DFT results

According to DFT-r2SCAN, Sc<sub>6</sub>Sn<sub>2</sub>Sb [P-62m] has a spin-wave stiffness coefficient of 420 meV Å² and an exchange stiffness coefficient of 4.5 pJ/m.
According to DFT-r2SCAN, Pt3Au2In8 [Cmmm] has an electric field gradient V<sub>zz</sub> at Au of 6.96 ×10²¹ V/m², an asymmetry parameter η of the Au EFG tensor of 0.09, an absolute value of the nuclear quadrupole coupling constant of gold of 92.1 MHz and a frequency of the uppermost Au NQR line of 46.1 MHz.
According to r2SCAN+rVV10 shifted to the HSE06 gap, K2CeScS4 [P2/m] has a zero-frequency electronic refractive index of 2.07, an electronic dielectric constant of 4.29, an index of refraction n for 589 nm light of 2.15, an optical anisotropy Δn in the long-wavelength limit of 0.127, a refractive-index anisotropy at 589 nm of 0.161 and a lowest photon energy with direct absorption coefficient α<sub>dir</sub> ≥ 1 μm⁻¹ of 2.58 eV.
At the DFT-r2SCAN level, TiNiRuPt [Pmmm] shows an asymmetry parameter η of the Ni EFG tensor of 0.10.
At the r2SCAN+rVV10 level, tetragonal ZnSnAs<sub>2</sub>(100) covered by cubic GaAs(100), lattice match 3 (remark: not checked against measurements) shows a valence band discontinuity ΔE<sub>v</sub> (positive if higher in GaAs) of -0.16 eV and a conduction band discontinuity ΔE<sub>c</sub> (positive if higher in GaAs) of 0.48 eV.
At the PBE0 level, MoPt2-type VPt<sub>2</sub> [Immm] shows a ΔH<sub>f</sub> of -0.7 eV per atom. In the lab, it shows a formation enthalpy of -0.3856 eV/atom (direct synthesis calorimetry at 1473 K).
At the r2SCAN+rVV10 with HSE06 band edges level, orthorhombic LaYO<sub>3</sub>(001) covered by tetragonal CdZnTe<sub>2</sub>(100) [zincblende (110)] shows a valence band discontinuity ΔE<sub>v</sub> (positive if higher in CdZnTe<sub>2</sub>) of 1.95 eV and a conduction band discontinuity ΔE<sub>c</sub> (positive if higher in CdZnTe<sub>2</sub>) of -2.81 eV.
According to HSE06 + spin-orbit coupling, p-type transport in NaCaIrH<sub>6</sub> [F-43m] (remark: The holes are so heavy that they may hop rather than move in bands, which the calculation assumes) has a peak thermoelectric power factor per relaxation time at 300 K of 7.7 ×10¹⁰ W/(m K² s), a peak thermoelectric power factor per relaxation time at 600 K of 6.2 ×10¹⁰ W/(m K² s) and a peak thermoelectric power factor per relaxation time at 900 K of 6.7 ×10¹⁰ W/(m K² s).
According to r2SCAN+rVV10, the Sn(100)/1L antimonene contact has a shift of the vacuum level caused by the 2D overlayer of 0.005 eV.
At the DFT-r2SCAN level, CoGa2S4 [I-4] shows a root-mean-square displacement of Co along one axis at 0 K of 0.046 Å, a root-mean-square displacement of Ga along one axis at 0 K of 0.043 Å and a root-mean-square displacement of S along one axis at 0 K of 0.051 Å.
At the r2SCAN+rVV10 level, Mg<sub>3</sub>Se<sub>2</sub>S [Cc] shows a root-mean-square displacement of Mg along one axis at 0 K of 0.060 Å, a root-mean-square displacement of Se along one axis at 0 K of 0.046 Å and a root-mean-square displacement of S along one axis at 0 K of 0.055 Å.
At the r2SCAN+rVV10 level, LaO [P63/m] shows a worst-axis ρ<sub>0λ</sub> of 115 ×10⁻¹⁶ Ω m².
According to DFT-HSE06, interstitial N in YSc2N3 [P-3m1] has a (2+/+) CTL above the VBM of 0.24 eV, a (2+/+) CTL below the CBM of 0.67 eV, a (+/0) CTL above the VBM of 0.70 eV, a (+/0) CTL below the CBM of 0.21 eV, a (0/-) CTL above the VBM of 0.78 eV and a (0/-) CTL below the CBM of 0.13 eV.
According to DFT-r2SCAN, the 99Ru Mössbauer spectrum of La6RuIn2 [P-62m] has an eQV_zz(Ru) of 0.58 mm/s, an electric field gradient V<sub>zz</sub> at Ru of 7.46 ×10²¹ V/m² and an asymmetry parameter η of the Ru EFG tensor of 0.24.
At the DFT-r2SCAN level, Ca<sub>2</sub>TaPt<sub>3</sub>Si<sub>4</sub> [P-4m2] shows an electric field gradient V<sub>zz</sub> at Ta of 3.94 ×10²¹ V/m².
At the DFT-r2SCAN level, Sc<sub>5</sub>Au<sub>2</sub>Sb [I4/mcm] shows an electric field gradient V<sub>zz</sub> at Au of -20.8 ×10²¹ V/m², an asymmetry parameter η of the Au EFG tensor of 0.98, an absolute value of the nuclear quadrupole coupling constant of gold of 275 MHz and a frequency of the uppermost Au NQR line of 158 MHz.
According to r2SCAN + spin-orbit coupling, FeNi<sub>3</sub> [Pmmm] has a Fe orbital magnetic moment (spin quantization axis along b) of 0.050 μ_B and a Fe orbital moment for magnetization along the c axis of 0.056 μ_B.
According to r2SCAN+U, VWO<sub>4</sub> [Cmcm] has a cell volume per atom of 11 Å³/atom.
At the r2SCAN+rVV10 level, iridium-193 Mössbauer spectra of Pt<sub>5</sub>IrSe<sub>12</sub> [C2/m] shows a quadrupole splitting (QS) at the Ir site of 1.93 mm/s, an electric field gradient V<sub>zz</sub> at Ir of 12.5 ×10²¹ V/m² and an asymmetry parameter η of the Ir EFG tensor of 0.01.
At the r2SCAN+rVV10 with HSE06 band edges level, orthorhombic CsPbBr<sub>3</sub>(010) covered by orthorhombic PtGe<sub>2</sub>(010) (remark: this method failed a lab check: a barrier's change between two metals on one substrate) shows an n-type Schottky barrier height of 0.64 eV.
According to r2SCAN+rVV10, BaZn [P6<sub>3</sub>/mmc] has a worst-axis ρ<sub>0λ</sub> of 41.7 ×10⁻¹⁶ Ω m² and a transport spin polarization of 14 %.
According to evGW0, sodium hexatitanate [C2/m] (on the r2SCAN structure) has a calculated minimum direct band gap of 5.17 eV. Experiment gives Na2Ti6O13 (C2/m) a band gap of 3.5 eV (powder).
According to DFT-r2SCAN, gold-197 Mössbauer spectra of SrPdAuZn [R3m] has a quadrupole splitting (QS) at the Au site of 2.42 mm/s, an electric field gradient V<sub>zz</sub> at Au of 22.8 ×10²¹ V/m² and an asymmetry parameter η of the Au EFG tensor of 0.00.
According to DFT-r2SCAN, Ba<sub>3</sub>Sc<sub>2</sub>TaO<sub>9</sub> [P-3m1] has a spin-wave stiffness coefficient of 718 meV Å² and an exchange stiffness coefficient of 1.3 pJ/m.